In the lab, TaVO5 (Pnma) shows a volume of 16.19 Å³/atom (diffraction). TaVO5 [#8] was studied in DFT (PBEsol), where its atomic volume equals 12.9 Å³/atom.

Li2TlVO4 [P2/c] was studied in PBE+U, where its max. atomic spin moment ms equals 1.780 μB.

Within DFT (PBE), CoAl (cobalt aluminide) [#166] (nonmagnetic calculation) (remark: doubtful: it includes the strain energy of another functional's geometry) is found to have an energy relative to the ferromagnetically initialized state of 22.66 meV per Co atom.

Within DFT (PBEsol), 4H-barium manganite (remark: not the ground state; doubtful: the gap is so narrow that the bands may be inverted) is found to have an average electron effective mass of 0.62 mₑ.

Within DFT (r2SCAN), Li2ReNi3O8 [#166] is found to have a total magnetic moment per atom of 0.36 Bohr magnetons per atom.

SiC3 [#115] ((001) plane strained biaxially by +4.5%) was studied in GFN1-xTB (tight binding), where its atomic volume equals 8.7 Å³/atom.

Experiment gives Si (Fd-3m) at ambient pressure a hole mass of 0.49 m_e (300 K). Si (silicon) [#217] (under 1.5 GPa pressure) was studied in GLLB-SC, where its hole effective mass (harmonic mean over directions) equals 0.430 mₑ.

orthorhombic MgSiN2 [Pna21] was studied in DFT (PBE), where its hole effective mass (harmonic mean over directions) equals 1.450 mₑ.

orthorhombic perovskite lanthanum indate (uniaxial strain ∥ [010]: +1.5%, transverse dimensions constant) was studied in DFT (PBE) (remark: doubtful), where its hole effective mass (harmonic mean over directions) equals 1.110 mₑ.

Within GLLB-SC, ordered PbZr0.5Ti0.5O3 [#99] ((100) plane strained biaxially by -2%) is found to have a hole effective mass (harmonic mean over directions) of 0.625 mₑ.

NbCrN2 [#156] was studied in PET-OMat-S (machine-learned potential), where its arithmetic mean of the Voigt and Reuss shear moduli equals 38.52 GPa, its modulus of elasticity (Hill average) equals 108.5 GPa, its elastic constant C11 equals 244.6 GPa, its elastic constant C12 equals 167.2 GPa, its elastic constant C13 equals 161.2 GPa and its elastic constant C33 equals 308.2 GPa.

Within PBEsol+D3, cubic perovskite CsHgCl3 (-1.5% axial strain in the [110] direction) is found to have a lowest optical-branch frequency at the BZ center (negative for an imaginary mode) of 36.95 cm-1.